Compound & Space group & Case & Functional & Remark & Volume [Å³/atom] & measured \\
\hline
cubic FeKLaO6Ta & F-43m & - & PBEsol & doubtful: the cells may be in different spin or electronic states, so their differences needn't come from the stated change & 12.4 & - \\
orthorhombic GeNi & - & - & PBE & - & 13.7 & volume = 13.40 Å³/atom (diffraction) \\
hexagonal Pb2W & P6222 & -2% biaxial strain in the (0001) plane & EAM (force field) & - & 25.3 & - \\
high quartz (O2Si) & - & - & PBE & - & 14.0 & volume = 13.23 Å³/atom (diffraction) \\
trigonal Al3As2Sb & P3m1 & -1.5% biaxial strain in the (11-20) plane & PET-OMat-S+D3(BJ) (machine-learned potential) & - & 24.3 & - \\
monoclinic Co3Ni3Pd4 & Cm & -1.6% uniaxial strain along [100] & PBEsol & - & 12.2 & - \\
tetragonal O7SnSr3Ti & I4mm & - & PBE & - & 14.2 & - \\
tetragonal AgAl9CuIr & P4mm & +0.75% biaxial strain in the (001) plane & PBEsol & - & 15.3 & - \\
Al4Te2SeS & P3m1 & - & PBE+D3(BJ) & - & 26.6 & - \\
rhombohedral Sb & - & +3.6% biaxial strain in the (0001) plane & PBEsol+D3(BJ) & - & 28.8 & unstrained Sb (R-3m): volume = 29.99 Å³/atom (78 K, diffraction) \\
CsCl-type CsAu & Pm-3m & at 1 GPa & PET-OMAD-S (machine-learned potential) & - & 34.0 & CsAu (Pm-3m) at ambient pressure: volume = 38.60 Å³/atom (293 K, diffraction) \\
Al2B2As3P & P-6m2 & - & PBE+D3(BJ) & - & 17.0 & - \\
rutile O2Sn & P42/mnm & - & revPBE & - & 13.2 & volume = 11.92 Å³/atom (diffraction) \\
B1 PbSe & - & - & LDA & - & 27.4 & volume = 28.71 Å³/atom (diffraction) \\
monoclinic AlO8VZn4 & P2/m & - & SevenNet-l3i5 (machine-learned potential) & - & 10.6 & - \\
tetragonal CdGa2PdSr & P4/nmm & - & PBEsol & - & 21.2 & - \\
rammelsbergite (As2Ni) & - & - & MACE-MPA-0 (machine-learned potential) & - & 16.6 & volume = 16.29 Å³/atom (diffraction) \\
orthorhombic CoIrTi & Imma & - & PBEsol & - & 13.6 & - \\
AsIn & - & -2% biaxial strain in the (001) plane & PBE+D3 & - & 28.6 & unstrained AsIn (F-43m): volume = 27.79 Å³/atom (diffraction) \\
rhombohedral GaInO3 & R32 & - & MACE-MPA-0 (machine-learned potential) & - & 11.6 & GaInO3 (P63/mmc): volume = 11.42 Å³/atom (diffraction) \\
tetragonal Mn2NiSi & I-4m2 & - & PBEsol & doubtful & 10.8 & - \\
B2 TiZn & Pm-3m & - & PBEsol & - & 14.9 & - \\
orthorhombic CdMgO3Sn & Pmm2 & - & PBEsol & - & 17.0 & - \\
hexagonal N8Si3Ti3 & P-6 & - & PBE & - & 12.3 & - \\
beta-HgS & F-43m & - & PBE & - & 27.1 & volume = 25.05 Å³/atom (diffraction) \\
tetragonal CeRu2Si2 & I4/mmm & -3% biaxial strain in the (100) plane & MACE-MPA-0 (machine-learned potential) & - & 16.7 & unstrained CeRu2Si2 (I4/mmm): volume = 17.15 Å³/atom (diffraction) \\
cubic perovskite NbO3Sr & - & -2.4% biaxial strain in the (001) plane & PBE & - & 13.0 & unstrained NbO3Sr (Pnma): volume = 13.07 Å³/atom (diffraction) \\
Ti2MoPtSi4 & Pm & at 4 GPa & r2SCAN & - & 14.5 & - \\
orthorhombic AlB5P6 & Amm2 & - & GFN1-xTB (tight binding) & - & 17.6 & - \\
Ni3Fe & R-3m & +1% uniaxial strain along [11-20] & PBEsol & - & 10.6 & unstrained Ni3Fe (Pm-3m): volume = 11.14 Å³/atom (diffraction) \\
GaNbC2 & P63mc & +1.5% biaxial strain in the (11-20) plane & WC & - & 13.6 & - \\
rhombohedral LiNbO6Sr3 & R-3c & - & r²SCAN+D3(BJ) & - & 13.9 & - \\